Calculated properties

| Crystal | Space group | Case | Method | Result | experiment |
|---|---|---|---|---|---|
| MoSSe | - | sheet | DFT (PBEsol) | lattice parameter along the a axis 3.202 Å; unit-cell parameter b 11.07 Å; mean nearest-neighbour distance 2.430 Å; z_max − z_min of the atomic positions 3.506 Å; minimum first-shell coordination distance d_min of S 2.380 Å; longest S bond length in the first coordination shell 2.394 Å | - |
| Bi5SbSe6 | P3m1 | +6.75% shear strain between [1-100] and [0001] | DFT-LDA | energy difference ΔE with respect to the unstrained lattice 16.93 meV per atom; shear stress 2.868 GPa | - |
| HfPtS2Se2 | Pm | +6.75% shear strain between [010] and [100] | PET-OMAD-S+D3(BJ) (machine-learned potential) | energy difference ΔE with respect to the unstrained lattice 6.842 meV per atom; shear stress 1.587 GPa | - |
| orthorhombic CoLi2Cl4 | Cmmm | +1.5% uniaxial strain along [010], other dimensions held | DFT (PBE) | total magnetic moment per atom 0.43 Bohr magnetons per atom | unstrained CoLi2Cl4 (Cmmm): saturation moment per atom 0.34 μB (powder, in a saturating field, 2.5 K, SQUID magnetisation at 70 kOe) |